HISS predicts that the Ce1 Cl1 Te1(001) surface (P4/nmm) (slab thickness = 8.1 Å) has a net magnetization of 0.33 μ_B/atom.
LDA+U predicts that a sheet of As2 F12 Mn1 (P-1) (1L) has a net magnetization of 0.33 μ_B/atom.
r2SCAN-L predicts that As1 Cr1 Pd1 (Pnma) has a net magnetization of 1.03 μ_B/atom.
HISS gives the (0001) surface of Mn3Ga4 (R-3m) (6.5 Å film) a net magnetization of 1.64 μ_B/atom.
SOGGA predicts that Co4 Ni1 Pd1 (P3m1) has a net magnetization of 1.26 μ_B/atom.
HISS gives the (010) surface of Sr2FeNbO6 (P21/c) (11.1 Å film) (remark: not the ground state) a net magnetization of 0.50 μ_B/atom.
r²SCAN gives the Ce1 Sb1 Te1(001) surface (P4/nmm) (slab thickness = 9.0 Å) a net magnetization of 0.30 μ_B/atom.
optPBE-vdW gives Ag1 As2 Ce1 (P4/nmm) a net magnetization of 0.09 μ_B/atom. As measured, Ag1 As2 Ce1 (orthorhombic ordered variant of HfCuSi2 type, Pbcm) has a saturation moment per atom of 0.3 μB (single crystal, in a saturating field, 2 K, isothermal magnetisation).
GGA-PBEsol gives B6 Cr1 Hf2 (P6/mmm) a net magnetization of 0.21 μ_B/atom.
r²SCAN predicts that the Ba1 Nb1 O6 Rh1(11-20) surface (P312) (slab thickness = 7.9 Å) has a net magnetization of 0.07 μ_B/atom.
HSEsol predicts that In1 Nd1 Pt1 (P-62m) has a net magnetization of 1.13 μ_B/atom.
HSE06+D3(BJ) gives Hf2 S8 Sn1 V1 (P2/m) a net magnetization of 0.08 μ_B/atom.
r²SCAN gives the Fe2 Mn2 Ni3 Pd1(110) surface (P4/mmm) (slab thickness = 7.5 Å) a net magnetization of 2.08 μ_B/atom.
GGA-PBEsol predicts that the Co1 Pt3(110) surface (Pmmm) (slab thickness = 6.6 Å) has a net magnetization of 0.78 μ_B/atom.
HSE12s gives Co2 Ni3 Pt2 (C2/m) a net magnetization of 1.16 μ_B/atom.
HSE gives the Co1 Mo4 Nb5(110) surface (P4/mmm) (slab thickness = 9.0 Å) a net magnetization of 0.19 μ_B/atom.
rev-vdW-DF2+SOC gives a sheet of Al1 Mn1 Te4 (P2/m) (2-layer slab) a net magnetization of 0.47 μ_B/atom.
r²SCAN gives the Co3 Fe5(100) surface (I4/mmm) (slab thickness = 5.9 Å) a net magnetization of 2.49 μ_B/atom.
HSE predicts that a sheet of C2 Mn1 O6 (R-3) (1L) has a net magnetization of 0.33 μ_B/atom.
GGA-PBEsol predicts that zircon-type holmium vanadate has a net magnetization of 0.67 μ_B/atom.
GGA-PBEsol predicts that the Mo1 Ni8(100) surface (I4/mmm) (slab thickness = 7.4 Å) has a net magnetization of 0.25 μ_B/atom.
DFT-LDA predicts that Fe1 Ni2 O4 (Fd-3m) (remark: doubtful) has a net magnetization of 0.19 μ_B/atom.
GGA-PBEsol gives the Al5 Co2(11-20) surface (R-3m) (slab thickness = 5.5 Å) a net magnetization of 0.23 μ_B/atom.
r²SCAN predicts that B4 Fe3 Ni1 (Imm2) has a net magnetization of 0.51 μ_B/atom.